K4ZnCSe in R3m, (11-20) surface, 8.3 Å film | DFT (PBE) | specific surface energy 0.25 J/m^2
cubic TaC, N on the C site, 1-in-16 replacement | DFT (PBE) | substitution energy -0.77 eV
SnSi2O6 in C2 | DFT (PBEsol) | calculated bandgap 3.32 eV
Mg2ZnS3 in I-4m2 | HSE06@PBE | calculated bandgap 4.00 eV
Na3LiAl4O8 in C2, neutral O vacancy (site 3 of 4), 32-atom cell | hybrid DFT (HSE06) | calculated widest band gap in the vicinity of the Fermi level 3.935 eV | calculated E_LUMO − E_HOMO 3.935 eV
half-Heusler YPtSb | DFT (PBE) | calculated bandgap 0.39 eV; vs expt.: band gap = 0.16 eV (high-temperature resistivity)
WS2, neutral S antisite on the W site in a sheet, 36-site supercell | HSEsol | calculated E_LUMO − E_HOMO 0.871 eV
ordered NaZnAs0.5Sb0.5 in P4mm, neutral Zn antisite on the Na site (9-fold site), 24-site supercell | DFT (PBEsol) | average displacement of first-nearest-neighbor atoms away from the defect site -0.046 Å | greatest distance moved by any host atom 0.127 Å
pyrite-type PtSb2 in Pa-3 | DFT (PBEsol) | density of states within about 0.4 eV of the Fermi energy 0.176 states/eV per atom
InGa2AlS6 in R3 | PET-OMat-S+D3(BJ) (machine-learned potential) | formation enthalpy -0.77 eV/atom
ordered Ge0.25Si0.75 in R3m, (11-20) surface plane, 3.9 Å thick hydrogen-passivated film | DFT (PBEsol) | calculated direct band gap 2.045 eV
gamma-GaSe in R3m, Bi on the Se site (site 1 of 2), +2% (0001) epitaxial strain, dopant fraction 1/14 | PBE+D3(BJ) | substitution energy 1.89 eV
LiMg2 in R32, (10-10) surface plane, 9.5 Å slab | DFT (PBE) (remark: doubtful) | density of states within about 0.2 eV of the Fermi energy 0.484 states/eV per atom
RuCoNiPt2Al5 in Amm2 | DFT (PBE) | D_calc 9.244 g cm⁻³ | mean nearest-neighbour distance 2.548 Å | lattice parameter a 3.110 Å | cell parameter along the b axis 4.151 Å | cell parameter along the c axis 20.70 Å | average bond length from Ni to its 14 closest atoms 2.740 Å
VNiSi in F-43m, (110) surface plane, 9.6 Å slab | AM05 | work function 4.41 eV
B3 AlAs | PET-MAD-S 1.6 (machine-learned potential) | average volume per atom 22.9 Å³ per atom; vs expt.: volume = 22.67 Å³/atom (diffraction)
Nb2SC MAX phase, O on the C site, 1-in-8 replacement | DFT (PBE) | density of states within about 0.4 eV of the Fermi energy 0.475 states/eV per atom
Sb2Se3 in Pnma, free-standing 2D crystal, 1 monolayer | DFT (LDA) | electron affinity 4.44 eV; vs expt.: Sb2Se3 (Pnma): electron affinity = 4.15 eV
face-centered cubic Li | DFT (PBEsol) | lattice parameter a 4.322 Å | D_calc 0.571 g cm⁻³ | mean nearest-neighbour distance 3.056 Å | average bond length from Li to its 12 closest atoms 3.056 Å; vs expt.: a = 4.4 Å (fcc), density = 0.5445 g/cm³ (ccp, 78 K)
LiSr3SbO6 in R-3c, neutral Sr vacancy, 44-atom cell, from the pure elements | DFT (r2SCAN) (remark: doubtful: it includes the strain energy of another functional's geometry) | ΔE_f 9.37 eV
HfSiO4 in Pmn2_1, neutral O self-interstitial, 48-site supercell | HSE06@PBE | calculated widest band gap in the vicinity of the Fermi level 4.815 eV | calculated E_LUMO − E_HOMO 4.815 eV; vs expt.: undoped HfSiO4 (amorphous): band gap = 6.0 eV
W2MoS3Se3 in Cm | PBE+D3(BJ) | calculated bandgap 0.83 eV
LaSO in Cmce, (110) surface plane, 10.7 Å slab | DFT (LDA) | electron affinity 1.94 eV
In3AlSb2P2 in Pmm2 | MACE-MPA-0 (machine-learned potential) | Voigt–Reuss–Hill shear modulus 21.91 GPa | Hill-averaged Young's modulus 57.80 GPa | max. Γ phonon freq. (computed cell) 357.9 1/cm | mixing energy relative to In3AlP4 and In3AlSb4 in the Pmm2 structure 41.58 meV/atom